## Ba2CaSeO6 (Fm-3m), pH: 7
a Pourbaix diagram (r2SCAN, with tabulated energies of ions and oxides) results
thermodynamic driving force for aqueous decomposition at pH 7 and a potential of 1.23 V: 0.37 eV atom⁻¹
fraction of non-O, non-H atoms dissolved or released as gas at pH 7 and 1.23 V: 100 %
Pilling–Bedworth ratio for the O-containing solids formed at pH 7 and 1.23 V: 0.0

## MoTeSe (#164)
HSE06 hybrid DFT results
calculated minimum vertical gap between the valence and conduction bands: 1.62 eV